First-principles data

crystal & symmetry & case & functional & remark & result & lab value \\
\hline
Hf2ZrSnO8 & P1 & +0.8% uniaxial strain along [001] & PBEsol & doubtful & direction-averaged hole mass mh (harmonic mean) 2.633 m_e & - \\
rhombohedral TiSiC2 & No. 160 & uniaxial strain ε = -0.8% along [11-20] & PBEsol & - & direction-averaged hole mass mh (harmonic mean) 1.348 m_e; E_strain 0.691 meV atom⁻¹; tension-positive uniaxial stress -2.411 GPa & - \\
orthorhombic SnNbBa2O6 & No. 25 & - & MACE-MPA-0 (machine-learned potential) & doubtful & bulk elastic modulus 108 GPa & - \\
monoclinic VHf2WO8 & No. 6 & using the WTi2VO8 cell parameters & HSE06 & - & largest single-site spin moment (m_max) 1.395 μB & - \\
In5GaTe2Se4 & - & sheet, +3% biaxial strain in its plane & PBE & - & conduction-band effective mass 0.17 m_e & - \\
monoclinic niobium dioxide (NbO2) & No. 12 & biaxially strained by +2.4% in the (100) plane, cell otherwise fixed & r2SCAN+rVV10 & doubtful: the gap is so narrow that the bands may be crossed or inverted & computed band gap 0.09 eV & unstrained NbO2 (I41/a): band gap 0.88 eV \\
hexagonal InGaO3 & P63/mmc & - & PBEsol & - & volume 11.6 Å³/atom & volume 11.42 Å³/atom (diffraction) \\
cubic Si4Ge3C & No. 215 & under biaxial strain of +2% in the (111) plane & PET-OMat-S (machine-learned potential) & - & volume 19.0 Å³/atom & - \\
trigonal ordered Ga0.5Al0.5N & No. 156 & - & PBEsol & - & a-axis length 3.147 Å; lattice parameter c 10.18 Å; crystal density 4.744 g/cm3; ⟨dNN⟩ 1.911 Å & - \\
Ga2PSb & P-4m2 & - & PBE & - & crystal density 4.828 g/cm3; ⟨dNN⟩ 2.516 Å; a-axis length 4.147 Å; lattice parameter c 11.69 Å; mean bond length between the Sb site and its 4 nearest neighbours 2.630 Å & - \\
rhombohedral Co3Ir2Si10 & No. 166 & - & PET-OMat-S (machine-learned potential) & - & bulk elastic modulus 150 GPa & - \\
In2CuSn & C2/m & at 0.5 GPa & PBEsol & - & volume 21.7 Å³/atom & - \\